{"compound": "C₄H₆N₆O₃", "space_group": "No. 15", "method": "r2SCAN+D3(BJ)", "remark": "doubtful", "hole conductivity effective mass (directional harmonic mean) [m_0]": 5.112}
{"compound": "B2 CaO", "system": "at p = 4 GPa", "method": "hybrid DFT (HSE06)", "calculated VBM–CBM gap [eV]": 4.49, "experiment": "CaO (Fm-3m) at ambient pressure: band gap = 7.0 eV"}
{"compound": "Fe₂Pd₃Pt₂Ni", "space_group": "No. 38", "system": "uniaxially strained by -3% along [010]", "method": "EAM (force field)", "E_strain [meV atom⁻¹]": 6.543, "uniaxial stress (tension positive) [GPa]": -5.380}
{"compound": "SrZnSi", "space_group": "No. 187", "system": "at the lattice parameters of LaZnSi", "method": "DFT (PBEsol)", "θD from elastic constants [K]": 368.9}
{"compound": "Y3RuSn3Ge2", "space_group": "P-62m", "system": "-0.75% uniaxial strain along [1-100]", "method": "PET-OMat-S (machine-learned potential)", "E_strain [meV atom⁻¹]": 0.036, "uniaxial stress (tension positive) [GPa]": -0.071}
{"compound": "CrFeIr2", "space_group": "Pmmm", "method": "DFT (r2SCAN)", "Hill-averaged Poisson ratio": 0.296, "polycrystalline longitudinal sound velocity [km s⁻¹]": 5.028, "transverse elastic wave velocity in the polycrystal [km s⁻¹]": 2.707, "θD from elastic constants [K]": 377.5}
{"compound": "Sr2YO3", "space_group": "P-3m1", "system": "P3m1 order with 17% unlike pairs", "method": "HISS+SOC", "calculated VBM–CBM gap [eV]": 0.00}
{"compound": "In6PSb5", "space_group": "Pmmm", "method": "WC", "N(E) within ~0.4 eV of EF [states/eV per atom]": 0.520}
{"compound": "BaIrO2", "space_group": "Cmcm", "method": "r2SCAN+SOC", "N(E) within ~0.2 eV of EF [states/eV per atom]": 0.403}
{"compound": "Fe2Pd8Ir", "space_group": "C2/m", "method": "DFT (r2SCAN)", "magnetization M [Bohr magnetons per atom]": 0.92}
{"compound": "Al₂AsSb", "space_group": "No. 160", "method": "SevenNet-l3i5 (machine-learned potential)", "bulk modulus [GPa]": 56}
{"compound": "Hf₅Au₃", "space_group": "No. 123", "method": "MACE-MPA-0 (machine-learned potential)", "formation energy [eV/atom]": -0.43}